{"formula": "Cu2ZnPbS4", "sg": "I-4", "xc": "r2SCAN", "calculated band gap [eV]": 0.00}
{"formula": "ordered MoTe0.5S1.5", "sg": "Cm, monoclinic", "case": "nanosheet, 2 layers", "xc": "PBE0@PBE", "calculated band gap [eV]": 1.75}
{"formula": "HfTiN2O", "sg": "Cc, monoclinic", "xc": "PBEsol", "calculated band gap [eV]": 1.71}
{"formula": "Pb3SSe2", "sg": "Immm, orthorhombic", "case": "(001) slab, 19.2 Å film", "xc": "HSE06", "calculated band gap [eV]": 0.78}
{"formula": "stishovite (SiO2)", "case": "(110) slab, 11.9 Å film", "xc": "HSE06@PBE", "calculated band gap [eV]": 5.98, "observed": "bulk SiO2 (P42/mnm): optical gap 8.75 eV (single crystal, 290 K, optical absorption threshold)"}
{"formula": "LaFeSi (lanthanum iron silicide)", "sg": "P4/nmm, tetragonal", "case": "(100) slab, 4.0 Å film", "xc": "r²SCAN+rVV10", "calculated band gap [eV]": 0.00}
{"formula": "Ga2AlAs3", "sg": "Imm2", "case": "(100) surface, 4.1 Å film", "xc": "HSE06@PBE", "calculated band gap [eV]": 2.46}
{"formula": "BaTaO3", "sg": "Pm-3m", "xc": "HSE06", "calculated band gap [eV]": 0.00}
{"formula": "YScInN3 (yttrium scandium indium nitride)", "sg": "P3m1, trigonal", "xc": "HSE06", "calculated band gap [eV]": 2.25}
{"formula": "wurtzite AlN", "case": "(10-10) slab, 10.7 Å film", "xc": "PBE", "calculated band gap [eV]": 2.73, "observed": "bulk AlN (2H, P63mc): band gap 6.2 eV (300 K)"}
{"formula": "Be3ZnO4 (beryllium zinc oxide)", "sg": "Amm2, orthorhombic", "case": "(010) slab, 6.8 Å film", "xc": "LDA", "calculated band gap [eV]": 0.43}
{"formula": "α-SnSe", "sg": "Pnma", "case": "sheet, 1 layer", "xc": "r2SCAN", "remark": "doubtful", "calculated band gap [eV]": 1.28, "observed": "SnSe (alpha phase monolayer, staggered black-phosphorus type, Pnma): band gap 2.12 eV (monolayer, film, 4.2 K, scanning tunneling spectroscopy)"}